Crystal	Symmetry	Case	Theory	Remark	Result	experiment
BaFeO3	Pm-3m	applied [001]–[110] shear of +2.25%	DFT (PBE)	-	calculated VBM–CBM gap 0.00 eV	-
HfPtSe4	C2/m	-	rev-vdW-DF2	-	formation energy per atom -0.77 eV per atom	-
PbTiO3	P4mm	-	rVV10	-	cell volume per atom 13.5 Å³ per atom	volume 12.62 Å³/atom (298 K, diffraction)
ordered Sn0.125Si0.875	Cm	constrained to the SnGe7 lattice	DFT (PBEsol)	-	average nearest-neighbour interatomic distance 2.464 Å; average distance from the Si site to its 4 nearest neighbors 2.491 Å	-
GeCSn6	Cm	-	PET-OMat-S (machine-learned potential)	-	formation energy per atom 0.39 eV per atom	-
CrMoN2	Cm	+1.2% biaxial strain parallel to (100)	DFT (PBEsol)	-	lattice constant a 9.518 Å; length of lattice vector b 5.597 Å; cell parameter along the c axis 5.437 Å; ρ 8.071 g/cm3; (100) out-of-plane strain -0.887 %	-
Ta2O5	Pmmn	at 6 GPa	DFT (PBE)	-	direction-averaged optical dielectric constant 5.377; long-wavelength refractive index n_∞ averaged over polarisation directions 2.319	Ta2O5 (phase not stated) at ambient pressure: electronic permittivity 4.84 (refractive index squared), refractive index 2.24 (single crystal, at 514.5 nm)
ordered MoS0.25Se0.25Te1.5	P3m1	-	HSE06 hybrid DFT	-	calculated VBM–CBM gap 0.31 eV	-
ordered Ge1.5Si1.5N4	C2	under biaxial strain of +2.4% in the (010) plane, other dimensions fixed	DFT (PBE)	-	average in-plane stress (σ_xx + σ_yy)/2 (tensile > 0) 10.73 GPa	-
Fe2PBr	R-3m	at 9 GPa	DFT (PBEsol)	-	relative volume variation -6.394 %	-
Mg3Bi2S2Cl8	C2/m	-	PBE+D3(BJ)	-	cell volume per atom 24.2 Å³ per atom	-
In3P2Sb	P3m1	-	MS2	doubtful: it includes the strain energy of another functional's geometry	formation energy per atom -0.14 eV per atom	-
NbTi3O8	Pmm2	+1.2% biaxial strain parallel to (010)	r2SCAN meta-GGA	-	strain energy 2.689 meV atom⁻¹; average in-plane stress (σ_xx + σ_yy)/2 (tensile > 0) 2.298 GPa	-
ordered W0.5Mo0.5O3	Imma	[001] axis strained by +3.6%, remaining dimensions unchanged	DFT-LDA	-	strain energy 8.586 meV atom⁻¹; σ (uniaxial, tension positive) 5.558 GPa	-
β-Zn2V2O7	C2/m	uniaxial strain ∥ [100]: -1.2%	r2SCAN meta-GGA	-	strain energy 0.406 meV atom⁻¹; σ (uniaxial, tension positive) -0.702 GPa	-
LaEuO3	P3m1	-	DFT (PBEsol)	-	lattice constant a 3.827 Å; cell parameter along the c axis 5.924 Å; ρ 7.491 g/cm3; average nearest-neighbour interatomic distance 2.368 Å	-